{"compound": "hexagonal NbTl3O4", "space_group": "P6_3, hexagonal", "method": "DFT-HSE06", "calculated energy gap [eV]": 2.80}
{"compound": "cubic RhSrSi", "space_group": "P2_13, cubic", "method": "DFT-r2SCAN", "crystal density [g/cm^3]": 5.36, "formation energy with respect to competing phases [meV atom⁻¹]": 71, "atomization energy per atom [eV atom⁻¹]": 4.74, "DOS(E_F) [per eV per atom]": 0.80}
{"compound": "InBr", "space_group": "Cmcm", "method": "DFT-HSE06", "calculated energy gap [eV]": 1.21, "measured": "band gap = 2.13 eV (single crystal, 2 K, wavelength-modulated absorption)"}
{"compound": "monoclinic NaWO3(OH)·H2O", "space_group": "P2_1, monoclinic", "method": "r2SCAN+rVV10", "calculated energy gap [eV]": 3.32}
{"compound": "orthorhombic Ag2SrGeS4", "space_group": "I222, orthorhombic", "method": "r2SCAN+rVV10, averaged at 300 K", "mean hole effective mass m_h* [m0]": 0.45}
{"compound": "hexagonal ZrNaS2", "space_group": "P6_3/mmc, hexagonal", "method": "DFT-PBE", "largest atomic magnetic moment [μ_B]": 0.32, "magnetization [T]": 0.10, "magnitude of the spin polarization at the Fermi level [%]": 44, "E(lowest non-FM order) − E(FM) [meV per magnetic atom]": 3}
{"compound": "trigonal NaLiB2C2N2H6", "space_group": "P-3m1, trigonal", "method": "DFT-HSE06", "high-frequency dielectric constant": 2.38, "lowest optical phonon frequency ω_opt(Γ) [cm⁻¹]": -373, "wavenumber of the highest vibrational mode at the Brillouin zone center with TO–LO splitting [cm⁻¹]": 2536}
{"compound": "hexagonal AlSrSi", "space_group": "P-6m2, hexagonal", "method": "DFT-r2SCAN", "crystal density [g/cm^3]": 3.18, "formation energy with respect to competing phases [meV atom⁻¹]": -36, "DOS(E_F) [per eV per atom]": 0.38}
{"compound": "hexagonal WTe2", "space_group": "P6_3/mmc, hexagonal", "method": "HSE06+D3", "calculated minimum direct band gap [eV]": 1.35, "crystal density [g/cm^3]": 10.57, "formation energy with respect to competing phases [meV atom⁻¹]": -120, "measured": "WTe2 (orthorhombic, Pmn21): density = 9.51 g/cm³"}
{"compound": "monoclinic NaAsTe2", "space_group": "Cc, monoclinic", "method": "r2SCAN+rVV10", "crystal density [g/cm^3]": 4.70, "formation energy with respect to competing phases [meV atom⁻¹]": 28, "atomization energy per atom [eV atom⁻¹]": 2.72}
{"compound": "Pd3Tl2Te2", "space_group": "R-3m", "method": "DFT-r2SCAN", "heat of formation [eV atom⁻¹]": -0.33}
{"compound": "monoclinic BeLiBr3", "space_group": "C2/m, monoclinic", "method": "r2SCAN, of the electrons alone, at long wavelengths", "n_max − n_min": 0.031, "refr. index": 1.819}
{"compound": "tetragonal ScAlP2O8", "space_group": "I-4m2, tetragonal", "method": "DFT-HSE06", "calculated energy gap [eV]": 6.95}
{"compound": "wolframite NbInO4", "method": "r2SCAN+rVV10", "cell volume per atom [Å3/atom]": 12.0, "measured": "volume = 11.96 Å³/atom (diffraction)"}
{"compound": "monoclinic DyB3O6", "space_group": "C2, monoclinic", "method": "DFT-r2SCAN", "remark": "4f levels left out", "calculated energy gap [eV]": 5.58}
{"compound": "NbFeB", "space_group": "P-62m", "method": "DFT-PBEsol", "remark": "the magnetic order is undecided", "largest atomic magnetic moment [μ_B]": 0.74, "magnetization [T]": 0.02, "magnitude of the spin polarization at the Fermi level [%]": 6, "E(lowest non-FM order) − E(FM) [meV per magnetic atom]": -1}